NbMoPd (P4/nmm, tetragonal), (001) plane strained biaxially by +2% | GGA-PBEsol (remark: without LO-TO splitting) | ω_max(Γ) 255 cm-1
K3VS2Se2 (Cmm2, orthorhombic) | r²SCAN (remark: without LO-TO splitting) | ω_max(Γ) 486 cm-1
In5P2AsSb2 (I-4m2, tetragonal) | GGA-PBEsol (remark: without LO-TO splitting) | ω_max(Γ) 294 cm-1
SiGe4C (P3m1), +1.5% uniaxial strain along [1-100] | GFN1-xTB (tight binding) (remark: without LO-TO splitting) | ω_max(Γ) 532 cm-1
CdLa3O (Pm-3m, cubic) | GGA-PBEsol (remark: without LO-TO splitting) | ω_max(Γ) 361 cm-1
InB3AsSb3 (P3m1, trigonal) | GGA-PBEsol (remark: without LO-TO splitting) | ω_max(Γ) 640 cm-1
CdI2-type silicon disulfide (P-3m1, trigonal), uniaxial [11-20] strain of +1.5% | PBEsol+D3 (remark: without LO-TO splitting) | ω_max(Γ) 568 cm-1; vs measured: unstrained SiS2 (bulk chain structure of edge-sharing tetrahedra, Ibam): highest zone-centre phonon = 630 cm⁻¹ (Raman)
La6BiO12 (R-3) | GGA-PBEsol (remark: without LO-TO splitting) | ω_max(Γ) 545 cm-1
GST124 (R3m, rhombohedral) | DFT-LDA (remark: without LO-TO splitting) | ω_max(Γ) 185 cm-1; vs measured: GeSb2Te4 (alloy, R-3m): highest zone-centre phonon = 172.5 cm⁻¹ (film, Raman scattering at 633 nm)
Zr2N (P-3m1, trigonal) | HSEsol (remark: without LO-TO splitting) | ω_max(Γ) 527 cm-1
Ti2CuNi3Al2 (P-4m2, tetragonal) | GGA-PBEsol (remark: without LO-TO splitting) | ω_max(Γ) 344 cm-1
BaPtSe (P63/mmc, hexagonal) | GGA-PBEsol (remark: without LO-TO splitting) | ω_max(Γ) 127 cm-1
hexagonal lanthana (P-3m1, trigonal), applied [0001]–[11-20] shear of +2.4% | r²SCAN (remark: without LO-TO splitting) | ω_max(Γ) 443 cm-1; vs measured: unstrained La2O3 (P-3m1): highest zone-centre phonon = 408 cm⁻¹ (single crystal, Raman spectroscopy)
ZnHfN2 (I-42d, tetragonal) | DFT-LDA (remark: without LO-TO splitting) | ω_max(Γ) 768 cm-1
Hg2SeTe (P3m1, trigonal), in the unit cell of Cd2SeTe | r²SCAN (remark: without LO-TO splitting) | ω_max(Γ) 173 cm-1
GaAl2P2As (I-4m2), +4.5% uniaxial strain along [110] | r²SCAN (remark: without LO-TO splitting) | ω_max(Γ) 436 cm-1
InAl3Sb4 (P3m1, trigonal), (11-20) plane strained biaxially by +1% | PBE0 (remark: without LO-TO splitting) | ω_max(Γ) 324 cm-1
omega-zirconium | HSE (remark: without LO-TO splitting) | ω_max(Γ) 166 cm-1
Ta3Al5 (Cmmm, orthorhombic) | GGA-PBEsol (remark: without LO-TO splitting) | ω_max(Γ) 348 cm-1
Zr3TiBi2Sb2 (P3m1) | GGA-PBEsol (remark: without LO-TO splitting) | ω_max(Γ) 246 cm-1
BeCu2GeTe4 (I-42m, tetragonal) | r²SCAN (remark: without LO-TO splitting) | ω_max(Γ) 452 cm-1
Mg2PdGa3 (Pmm2, orthorhombic) | GGA-PBEsol (remark: without LO-TO splitting) | ω_max(Γ) 251 cm-1
Ca2Mg3Pd2 (C2/m, monoclinic) | HISS (remark: without LO-TO splitting) | ω_max(Γ) 263 cm-1
MoCr7 (I4/mmm, tetragonal) | r²SCAN (remark: without LO-TO splitting) | ω_max(Γ) 336 cm-1
Ag3Ga (Pm-3m, cubic), +1.6% (111) biaxial strain, out-of-plane dimension fixed | HSE (remark: without LO-TO splitting) | ω_max(Γ) 143 cm-1
zincblende SiGe, (110) plane strained biaxially by -1.2% | GFN1-xTB (tight binding) (remark: without LO-TO splitting) | ω_max(Γ) 347 cm-1; vs measured: Si0.5Ge0.5 (diamond-type random alloy, Fd-3m): highest zone-centre phonon = 490 cm⁻¹ (film, 300 K, Raman scattering)
Ca4Pt2FeNiN2 (I4/mmm, tetragonal), (001) plane strained biaxially by +0.8% | MACE-MPA-0 (machine-learned potential) (remark: without LO-TO splitting) | ω_max(Γ) 775 cm-1
Na2LaO6I (R-3, rhombohedral), (11-20) plane strained biaxially by -2% | GGA-PBEsol (remark: without LO-TO splitting) | ω_max(Γ) 745 cm-1
Al3B2As5 (Imm2) | PET-MAD-S 1.6 (machine-learned potential) (remark: without LO-TO splitting) | ω_max(Γ) 595 cm-1
Rb2LiAlF6 (P-3m1), -1% biaxial strain in the (11-20) plane | HSE (remark: without LO-TO splitting) | ω_max(Γ) 702 cm-1
K2Na2MgZn3P4 (Fmm2, orthorhombic), uniaxial [100] strain of +1% | r²SCAN (remark: without LO-TO splitting) | ω_max(Γ) 341 cm-1
Ti3MnFe2 (P4/mmm, tetragonal) | GGA-PBEsol (remark: without LO-TO splitting) | ω_max(Γ) 370 cm-1